Simulation summary

With r²SCAN+U, we obtain for VSbO4 (space group Cmmm) a volume of 11.0 A^3/atom.
Calculations on cubic Cs2NaFeF6 with PBE yield a net spin moment of 0.00 Bohr magnetons per atom.
With PBE, we obtain for KMnGa2As (space group P4/nmm) a PBE magnetic polarization μ_0M of 0.00 T.
With r²SCAN+rVV10, we obtain for ZrSnMo2S6 (space group P6322) a calculated smallest direct band-gap energy E_g,dir of 0.27 eV.
Calculations on CaCuP (space group P6_3/mmc) with DD-r²SCANH with spin-orbit coupling yield a smallest vertical gap relative to the band gap E_g, both from DD-r2SCANH of 1.00 eV.
With PBE, we obtain for Nb4NiP (space group P4/mcc) a ΔE_f of -0.47 eV per atom.
Experiment gives Pd2In (Pnma) a formation enthalpy of -181.2 kJ/mol (powder, 320 K, liquid-tin solution calorimetry). Calculations on Pd2In (space group Pnma) with PBE yield a ΔE_f of -0.51 eV per atom.
With r²SCAN+U, we obtain for CsVO2 (space group Pnma) a volume of 19.4 A^3/atom.
With r²SCAN+U, we obtain for FeSiO2(OH)2 (space group Pm) a modulus of rigidity (G) of 83 GPa and an elastic modulus (E) of 212 GPa.
Calculations on Li6MgMoO6F2 (space group Immm) with r2SCAN yield a bulk modulus of 101 GPa.
With PBE, we obtain for U2CoNiSn2 (space group P-4m2) a ρ of 10.71 g/cm3, a ΔE vs. competing phases of 68 meV per atom, an E_coh of 4.93 eV per atom and an electronic density of states at the Fermi level N(E_F) of 2.40 per eV per atom.
With r²SCAN+rVV10, we obtain for GdTh2OsSb2 (space group P6_3/mmc) a volume of 28.9 A^3/atom.
With r2SCAN, we obtain for NaMg2PCl2 (space group P-3m1) an electronic contribution to the dielectric constant from r2SCAN of 3.73.
With r2SCAN, we obtain for LiV2O4 (space group Fd-3m) a maximum local magnetic moment of 1.17 μB, a saturation magnetic polarisation J_s of 0.51 T, a magnitude of the spin polarization at the Fermi level of 99 % and a min(E_non-FM) − E_FM of 8 meV per magnetic atom.
Calculations on NaAuS2 (space group C2/m) with HSE06 yield a ΔE_f of -0.53 eV per atom.
With PBE, we obtain for LuPt (space group Pm-3m) a modulus of rigidity (G) of 43.9 GPa and an elastic modulus (E) of 118 GPa.
Calculations on MoBS3 (space group P-3m1) with r²SCAN+rVV10 yield a volume of 16.3 A^3/atom.
With r2SCAN, we obtain for Tl2MgO4 (space group Fd-3m) a ρ of 8.41 g/cm3, a ΔE vs. competing phases of 86 meV per atom and an E_coh of 3.79 eV per atom.
With r2SCAN, we obtain for Co5O9 (space group Immm) a ΔE_f of -1.06 eV per atom.
Calculations on Cs2Co2O5 (space group R32) with r²SCAN+U yield a min(E_non-FM) − E_FM of -447 meV per magnetic atom.
Calculations on CrF3 (space group P4_2/mnm) with r²SCAN+U yield a maximum altermagnetic spin splitting of 0.12 eV, a mean altermagnetic band splitting of 0.016 eV and an energy of the lowest non-altermagnetic order relative to the lowest altermagnetic order of 3.9 meV per magnetic atom.
With r2SCAN, we obtain for LuCd3 (space group Cmcm) a ρ of 9.47 g/cm3, a ΔE vs. competing phases of -24 meV per atom, an E_coh of 2.14 eV per atom and an electronic density of states at the Fermi level N(E_F) of 0.38 per eV per atom.
Calculations on ReS2Br8 (space group C2/m) with r²SCAN+rVV10 yield a ΔE_f of -0.13 eV per atom.
Experiment gives Mn3As2 (C2/m) a net moment of 0.198 μB/atom (in a field of 10 kOe, at a low temperature, by magnetometry, on a powder). Calculations on Mn3As2 (space group P42/mcm) with r2SCAN yield a net spin moment of 0.00 Bohr magnetons per atom.
Calculations on PaSb2 (space group P4/nmm) with r2SCAN yield a ρ of 9.51 g/cm3, a ΔE vs. competing phases of -119 meV per atom, an E_coh of 4.45 eV per atom and an electronic density of states at the Fermi level N(E_F) of 0.86 per eV per atom.
With PBE, we obtain for ZrOsSi (space group P-62m) a ΔE_f of -0.84 eV per atom.
Experiment gives GeCl4 (P21/c) a volume of 29.76 Å³/atom (193 K, diffraction). With r²SCAN+D4, we obtain for GeCl4 (space group P2_1/c) a volume of 29.3 A^3/atom.
Calculations on KSiF5 (space group P4_2nm) with PBE yield a volume of 25.3 A^3/atom.
With r2SCAN, we obtain for Li4Mn3Ge2P6 (space group C222) a volume of 17.8 A^3/atom.
With r²SCAN+rVV10, we obtain for HgAu2GeTe4 (space group I222) a net spin moment of 0.00 Bohr magnetons per atom.
Calculations on Ba4CuO5 (space group Cmcm) with r²SCAN+rVV10 yield a net spin moment of 0.00 Bohr magnetons per atom.
Calculations on CaMgZnBi2 (space group P3m1) with HSE06 yield a calculated E_g of 0.18 eV.